Lattice constant a: calculated and measured

Mo5B2Si (I4/mcm)
- experiment: 5.998 Å (tetragonal)
- experiment: 6.01 Å (diffraction)
- experiment: 6.027 Å
- experiment: 6.001 Å (powder X-ray diffraction)
- calculated, DFT (PBEsol): 5.998 Å
- calculated, DFT (r2SCAN): 6.027 Å

LuFe4B (P6/mmm)
- experiment: 5.035 Å (CeCo4B type, 298 K)
- experiment: 5.007 Å (CeCo4B type, 298 K)
- experiment: 4.994 Å (CeCo4B type, 298 K)
- calculated, DFT (PBEsol): 4.91 Å
- calculated, DFT (r2SCAN): 5.016 Å
- calculated, DFT (PBE): 5.005 Å

Ti2CCl2 MXene
- experiment: 3.228 Å (powder XRD)
- calculated, rVV10: 3.247 Å

hcp Sm (P63/mmc)
- experiment: 3.663 Å (β, hcp, phase stable above 734 C)
- calculated, DFT (PBEsol): 3.666 Å

4H-SiC
- experiment: 3.08 Å (4H, may contain about 1 at% Al, X-ray diffraction)
- calculated, DFT (r2SCAN): 3.077 Å
- calculated, hybrid DFT (HSE06): 3.071 Å
- calculated, DFT (PBEsol): 3.08 Å
- calculated, DFT (PBE): 3.094 Å
- calculated, DFT (LDA): 3.063 Å
- calculated, rev-vdW-DF2: 3.089 Å

Nb3Si (Pm-3m)
- experiment: 4.211 Å (cubic, Cu3Au type)
- experiment: 4.22 Å (diffraction)
- calculated, DFT (r2SCAN): 4.058 Å
- calculated, DFT (PBE): 4.065 Å
- calculated, DFT (PBEsol): 4.025 Å

BaAl2B2O7 (R32)
- experiment: 5.001 Å (single crystal)
- calculated, DFT (PBE): 5.043 Å
- calculated, DFT (r2SCAN): 5.027 Å
- calculated, DFT (PBEsol): 5.011 Å

cubic V4GeS8
- experiment: 9.655 Å (300 K, diffraction)
- experiment: 9.657 Å (cubic lacunar spinel, 300 K, synchrotron powder XRD)
- calculated, DFT (PBE): 9.706 Å

BaCo2Ge2 (I4/mmm)
- experiment: 4.086 Å (X-ray diffraction)
- experiment: 4.09 Å
- calculated, DFT (PBEsol): 3.963 Å
- calculated, DFT (r2SCAN): 3.983 Å

V3S4 (P63/m)
- experiment: 9.104 Å (170 K, diffraction)
- calculated, DFT (r2SCAN): 9.088 Å

La3MnBi5 (P63/mcm)
- experiment: 9.714 Å (193 K, X-ray diffraction)
- calculated, DFT (PBE): 9.758 Å

Cr5Ge3 (I4/mcm)
- experiment: 9.41 Å (D8_m (W5Si3 type))
- calculated, HSE06+D3: 9.841 Å
- calculated, hybrid DFT (HSE06): 10.04 Å
- calculated, PBE0: 10.04 Å
- calculated, DFT (PBE): 9.366 Å
- calculated, vdW-DF2: 9.637 Å
- calculated, DFT (LDA): 9.121 Å
- calculated, DFT (PBEsol): 9.199 Å
- calculated, rVV10: 9.378 Å